| compound | symmetry | system | method | calculated energy gap [eV] | lab value |
|---|---|---|---|---|---|
| Nb5GaSn2(010) slab | C2/c, monoclinic | 10.6 Å thick | HSE06 | 0.00 | bulk Nb5GaSn2 (I4/mcm): band gap 0 eV (a metal, no gap) |
| Sr6SiSn2(10-10) slab | P-62m, hexagonal | 14.9 Å thick | LDA | 0.00 | - |
| IrF3(11-20) slab | R-3c, rhombohedral | 4.9 Å thick | GGA-PBEsol | 0.15 | - |
| MnPtCuAl(110) slab | F-43m, cubic | 4.2 Å thick | GGA-PBEsol | 0.00 | - |
| VPO5 | P4/nmm, tetragonal | - | HSE06 | 3.11 | - |
| Mn2As(110) slab | F-43m, cubic | 3.9 Å thick | HISS | 0.00 | - |
| Ge4S2SeTe | R3m, rhombohedral | - | HSEsol | 0.59 | - |
| CaZnPH | P63mc | (11-20) surface, 7.9 Å film | BLYP | 1.69 | - |
| Ga5PSb4 | Imm2 | (100) surface, 8.5 Å film | HSE06 | 1.35 | - |
| VSnO2 | R-3m, rhombohedral | - | GGA-PBEsol | 0.00 | - |
| Ir5Cu2 | Immm, orthorhombic | - | MS-B86bl | 0.00 | - |
| Ti3WRu2 | - | slab model of the (110) surface, ~9 Å thick, outermost Ru replaced by Pt | HSE06 | 0.00 | - |